DFT results

cubic Cr4GeSe8 (F-43m, No. 216) by r2SCAN meta-GGA => volume 22 Å³ per atom
SrYAgS3 (Pnma) by r2SCAN meta-GGA => volume 23 Å³ per atom
orthorhombic RbLiTiO3 (Cmcm, No. 63) by r2SCAN meta-GGA => volume 13 Å³ per atom
Ti2TaCu (P4/mmm) by r2SCAN meta-GGA => volume 16 Å³ per atom
orthorhombic NiPt (Cmm2, No. 35) by r2SCAN meta-GGA => volume 13 Å³ per atom
monoclinic ordered Y3SiSe0.5S1.5 (C2/m, No. 12) by r2SCAN meta-GGA => volume 23 Å³ per atom
GaC3NH12 (R3m) by r2SCAN+rVV10 => volume 9 Å³ per atom; vs experimental value: volume = 9.78 Å³/atom (150 K, diffraction)
triclinic CaLaFeWO6 (P1, No. 1) by r2SCAN+U => volume 12 Å³ per atom
orthorhombic Sr2Pd4Ga3 (Cmce, No. 64) by r2SCAN meta-GGA => volume 19 Å³ per atom
YCo3Ni2 (P6/mmm) by r2SCAN meta-GGA => volume 14 Å³ per atom
tetragonal Y4FeB14 (P4/mnc, No. 128) by r2SCAN meta-GGA => volume 10 Å³ per atom
orthorhombic BaLaSn3 (Cmcm, No. 63) by r2SCAN meta-GGA => volume 35 Å³ per atom
orthorhombic NaH2SeI (Pmma, No. 51) by r2SCAN+rVV10 => volume 25 Å³ per atom
tetragonal Fr3RbS2 (P-4m2, No. 115) by r2SCAN+rVV10 => volume 45 Å³ per atom
cubic Zr2AgGa (Fm-3m, No. 225) by r2SCAN meta-GGA => volume 19 Å³ per atom
tetragonal Ti2Ni2Sb (P4/mbm, No. 127) by r2SCAN meta-GGA => volume 15 Å³ per atom
monoclinic TlUO3F (P2_1/m, No. 11) by r2SCAN meta-GGA => volume 17 Å³ per atom
monoclinic AgBi5Nb4O18 (Cm, No. 8) by r2SCAN meta-GGA => volume 14 Å³ per atom
KPuO2(NO3)3 (C2/c) by r2SCAN meta-GGA => volume 14 Å³ per atom
Pd2CuAg (P4/mmm) by r2SCAN meta-GGA => volume 15 Å³ per atom
Eu5Mn2O12 (C2/m) by r2SCAN meta-GGA => volume 13 Å³ per atom
rhombohedral La2MgZn16 (R3m, No. 160) by r2SCAN meta-GGA => volume 17 Å³ per atom
cubic Rb4Pa3UO12 (Im-3m, No. 229) by r2SCAN meta-GGA => volume 17 Å³ per atom
cubic Y3Ni6Ge2 (Im-3m, No. 229) by r2SCAN meta-GGA => volume 16 Å³ per atom
monoclinic La6PS5 (C2/m, No. 12) by r2SCAN+rVV10 => volume 26 Å³ per atom
triclinic C8H18Cl6N10P6 (P-1, No. 2) by r2SCAN+rVV10 => volume 11 Å³ per atom; vs experimental value: volume = 11.79 Å³/atom (120 K, diffraction)
tetragonal HfZrTiNb (P4mm, No. 99) by r2SCAN meta-GGA => volume 20 Å³ per atom
tetragonal MnNiPdAl (I-4m2, No. 119) by r2SCAN meta-GGA => volume 13 Å³ per atom
tetragonal Li4Pt (I4/m, No. 87) by r2SCAN meta-GGA => volume 15 Å³ per atom
tetragonal YSn2Bi (P4/mmm, No. 123) by r2SCAN+rVV10 => volume 27 Å³ per atom
Cs3TaTe4 (I-43m) by r2SCAN+rVV10 => volume 47 Å³ per atom
Na2Al2Se3 (C2/m) by r2SCAN meta-GGA => volume 24 Å³ per atom